monoclinic Bi$_3$PtGe$_2$O$_{11}$ (space group Pc)
functional: r2SCAN
formation energy: -1.4 eV atom⁻¹

PbCdO2 (space group C2/c)
functional: r2SCAN
formation energy: -1.1 eV atom⁻¹

triclinic Rb$_{12}$AgU$_5$Br$_{36}$ (space group P$\bar{1}$)
functional: r2SCAN+U
formation energy: -1.7 eV atom⁻¹

cubic Sc$_3$Ga$_5$O$_{12}$ (space group Ia$\bar{3}$d)
functional: HSE06
formation energy: -2.6 eV atom⁻¹

cubic ordered Zr$_{0.25}$Ti$_{0.75}$N (space group Pm$\bar{3}$m)
functional: r2SCAN
formation energy: -1.9 eV atom⁻¹

Y11MnGa20O48 (space group C2)
functional: r2SCANh
formation energy: -2.8 eV atom⁻¹

monoclinic Ca$_2$Nb$_2$O$_7$
functional: r2SCAN
formation energy: -3.2 eV atom⁻¹
lab value: formation enthalpy -3346 kJ/mol (298.15 K)

monoclinic KHf$_8$C$_2$N$_8$ (space group P2/m), spin-restricted
functional: r2SCAN
formation energy: -1.6 eV atom⁻¹

hexagonal CsCo$_3$O$_6$ (space group P6$_3$/mcm)
functional: r2SCAN
formation energy: -1.4 eV atom⁻¹

Sn2NF (space group Pccm)
functional: r2SCAN+rVV10
formation energy: -0.8 eV atom⁻¹

monoclinic ordered Hf$_{0.5}$Ti$_{0.5}$O$_2$ (space group C2/m)
functional: r2SCAN
formation energy: -3.5 eV atom⁻¹
lab value: Hf0.5Ti0.5O2 (orthorhombic alpha-PbO2 type, disordered, Pbcn): formation enthalpy -3.513 eV/atom (powder, 298 K, oxide-melt solution calorimetry with tabulated oxide enthalpies)

cubic Mg$_7$FeO$_8$ (space group Fm$\bar{3}$m)
functional: r2SCAN+U
formation energy: -2.8 eV atom⁻¹